{"compound": "chalcopyrite CuGaS2", "space_group": "I-42d", "system": "Hf substituting for Cu, 1 in 8", "method": "r²SCAN", "lattice constant a [Å]": 5.385, "lattice constant c [Å]": 10.65, "mean distance from the doped site to its 4 nearest neighbours [Å]": 2.418, "change in volume per atom [%]": 3.771}
{"compound": "NpS2", "space_group": "P4/nmm", "system": "Sb atom occupying a S lattice site (5-fold site), 6.25% Sb", "method": "PBEsol", "lattice constant a [Å]": 3.915, "lattice constant c [Å]": 7.452, "mean distance from the doped site to its 5 nearest neighbours [Å]": 2.963, "change in volume per atom [%]": 3.018}
{"compound": "GdMnSi", "space_group": "P4/nmm", "method": "PBEsol", "lattice constant a [Å]": 3.902, "lattice constant c [Å]": 7.066, "experiment": "a = 4.009, c = 7.183 Å (powder X-ray diffraction)"}
{"compound": "Sc3Ni7P4", "space_group": "C2/m", "system": "Cu substituting for Ni (site 2 of 4), 1 in 14", "method": "r²SCAN", "lattice constant a [Å]": 13.91, "lattice constant b [Å]": 3.661, "lattice constant c [Å]": 8.558, "mean distance from the doped site to its 3 nearest neighbours [Å]": 2.352, "change in volume per atom [%]": 0.525}
{"compound": "Hf3TiN", "space_group": "Pm-3m", "method": "r²SCAN", "lattice constant a [Å]": 4.440, "density [g/cm³]": 11.33, "mean distance to the nearest neighbour [Å]": 2.404, "mean distance from Ti to its 12 nearest neighbours [Å]": 3.139}
{"compound": "SiGe", "space_group": "Pmm2", "system": "Co substituting for Si (site 3 of 5), 1 in 16", "method": "r²SCAN", "lattice constant a [Å]": 3.931, "lattice constant b [Å]": 15.59, "lattice constant c [Å]": 5.517, "mean distance from the doped site to its 4 nearest neighbours [Å]": 2.251, "change in volume per atom [%]": -1.088}
{"compound": "L10 AuCu", "system": "Cd atom occupying an Au lattice site, 1 in 16", "method": "r²SCAN", "lattice constant a [Å]": 2.900, "lattice constant c [Å]": 3.468, "mean distance from the doped site to its 12 nearest neighbours [Å]": 2.776, "change in volume per atom [%]": 0.409}
{"compound": "TiCoCuAl", "space_group": "F-43m", "system": "Ni substituting for Cu, 1 in 8", "method": "r²SCAN", "lattice constant a [Å]": 5.870, "mean distance from the doped site to its 8 nearest neighbours [Å]": 2.535, "change in volume per atom [%]": -0.440}
{"compound": "Na2BSO4F3", "space_group": "P-1", "system": "Mg substituting for Na (next to 3 F and 3 O), 1 in 8", "method": "PBEsol", "lattice constant a [Å]": 6.725, "lattice constant b [Å]": 6.626, "lattice constant c [Å]": 6.678, "mean distance from the doped site to its 6 nearest neighbours [Å]": 2.105, "change in volume per atom [%]": 1.808}
{"compound": "Cs2SnCl4Br2", "space_group": "I4/mmm", "method": "r²SCAN", "lattice constant a [Å]": 7.617, "lattice constant c [Å]": 10.44}
{"compound": "SrPd4Ag", "space_group": "F-43m", "system": "Cd atom occupying an Ag lattice site, 25% Cd", "method": "r²SCAN", "lattice constant a [Å]": 7.629, "mean distance from the doped site to its 16 nearest neighbours [Å]": 3.194, "change in volume per atom [%]": 0.375}
{"compound": "Ba3Ti4O9", "space_group": "R-3m", "method": "r²SCAN", "lattice constant a [Å]": 5.652, "lattice constant c [Å]": 22.91}
{"compound": "Au8AgIn2", "space_group": "Immm", "method": "r²SCAN", "lattice constant a [Å]": 4.030, "lattice constant b [Å]": 8.626, "lattice constant c [Å]": 12.00, "density [g/cm³]": 15.23, "mean distance to the nearest neighbour [Å]": 2.832, "shortest distance between two atoms [Å]": 2.810}
{"compound": "In5Ge", "space_group": "Cmmm", "method": "r²SCAN", "lattice constant a [Å]": 5.361, "lattice constant b [Å]": 16.43, "lattice constant c [Å]": 3.438, "density [g/cm³]": 7.094, "mean distance to the nearest neighbour [Å]": 3.084, "shortest distance between two atoms [Å]": 2.945}
{"compound": "Ruddlesden–Popper Sr3Ti2O7", "system": "Mo atom occupying a Sr lattice site (12-fold site), 8.33% Mo", "method": "HSE06", "lattice constant a [Å]": 3.874, "lattice constant c [Å]": 20.34, "mean distance from the doped site to its 12 nearest neighbours [Å]": 2.719, "change in volume per atom [%]": -0.674}
{"compound": "Ta2W3S10", "space_group": "Cm", "method": "r2SCAN+D3(BJ)", "lattice constant a [Å]": 12.29, "lattice constant b [Å]": 3.239, "lattice constant c [Å]": 14.44, "density [g/cm³]": 7.425, "mean distance to the nearest neighbour [Å]": 2.414, "β of the conventional cell [°]": 106.1}
{"compound": "TaIrSi", "space_group": "Pnma", "method": "r²SCAN", "lattice constant a [Å]": 6.399, "lattice constant b [Å]": 3.781, "lattice constant c [Å]": 7.276, "experiment": "a = 6.381, b = 3.787, c = 7.268 Å (diffraction, on the paper's own axes)"}
{"compound": "KTcCl3", "space_group": "Cc", "method": "r²SCAN", "lattice constant a [Å]": 8.380, "lattice constant b [Å]": 14.02, "lattice constant c [Å]": 8.799}
{"compound": "MgCd3ZnTe5", "space_group": "R3m", "method": "r²SCAN", "lattice constant a [Å]": 4.558, "lattice constant c [Å]": 56.00, "density [g/cm³]": 5.266, "mean distance to the nearest neighbour [Å]": 2.768, "shortest distance between two atoms [Å]": 2.649}
{"compound": "Bi2InS4Cl", "space_group": "C2/m", "method": "r²SCAN", "lattice constant a [Å]": 12.53, "lattice constant b [Å]": 3.916, "lattice constant c [Å]": 8.852}
{"compound": "Sr2CaTcO6", "space_group": "I4/m", "method": "PBEsol", "lattice constant a [Å]": 5.678, "lattice constant c [Å]": 8.289, "density [g/cm³]": 5.086, "mean distance to the nearest neighbour [Å]": 2.068, "mean distance from Sr to its 12 nearest neighbours [Å]": 2.891}
{"compound": "MnFe2Co9", "space_group": "P4/mmm", "method": "r²SCAN", "lattice constant a [Å]": 2.504, "lattice constant c [Å]": 21.55}
{"compound": "Co", "space_group": "Fm-3m", "system": "Zr substituting for Co, 1 in 27", "method": "PBEsol", "lattice constant a [Å]": 3.503, "mean distance from the doped site to its 12 nearest neighbours [Å]": 2.560, "change in volume per atom [%]": 3.137}
{"compound": "IrBiTe", "space_group": "P213", "method": "HSE06", "lattice constant a [Å]": 6.524, "density [g/cm³]": 12.65, "mean distance to the nearest neighbour [Å]": 2.688, "mean distance from Te to its 4 nearest neighbours [Å]": 2.720, "experiment": "IrBiTe (pyrite type, Pa-3): density = 12.79 g/cm³ (298 K, X-ray density)"}
{"compound": "YScCTe", "space_group": "P63mc", "method": "r²SCAN", "lattice constant a [Å]": 3.733, "lattice constant c [Å]": 13.52}
{"compound": "CsCd4P3", "space_group": "P4/mmm", "system": "Te substituting for P (4-fold site), 1 in 12", "method": "r²SCAN", "lattice constant a [Å]": 4.519, "lattice constant c [Å]": 10.60, "mean distance from the doped site to its 4 nearest neighbours [Å]": 2.945, "change in volume per atom [%]": 2.575}
{"compound": "Mn2Ge", "space_group": "P6_3/mmc", "method": "PBEsol", "lattice constant a [Å]": 4.110, "lattice constant c [Å]": 4.976}
{"compound": "Fe6CoSi", "space_group": "P4/mmm", "method": "r²SCAN", "lattice constant a [Å]": 3.975, "lattice constant c [Å]": 5.776}
{"compound": "AgHg2TlS4", "space_group": "I-42m", "method": "r²SCAN", "lattice constant a [Å]": 5.933, "lattice constant c [Å]": 11.76}
{"compound": "Lu3BiO3", "space_group": "C2/m", "system": "Sb substituting for Bi, 1 in 4", "method": "r²SCAN", "lattice constant a [Å]": 12.81, "lattice constant b [Å]": 3.784, "lattice constant c [Å]": 11.51, "mean distance from the doped site to its 21 nearest neighbours [Å]": 3.525, "change in volume per atom [%]": -0.410}
{"compound": "juangodoyite Na2CuC2O6", "method": "r²SCAN", "lattice constant a [Å]": 5.636, "lattice constant b [Å]": 8.074, "lattice constant c [Å]": 6.151, "experiment": "a = 5.64, c = 6.18 Å (single crystal, single-crystal X-ray diffraction, on the paper's own axes)"}
{"compound": "Ga2AlSb3", "space_group": "Cmc2_1", "system": "P atom occupying a Sb lattice site (next to 2 Al and 2 Ga), 1 in 24", "method": "r²SCAN", "lattice constant a [Å]": 12.95, "lattice constant b [Å]": 7.458, "lattice constant c [Å]": 7.108, "mean distance from the doped site to its 4 nearest neighbours [Å]": 2.434, "change in volume per atom [%]": -1.456}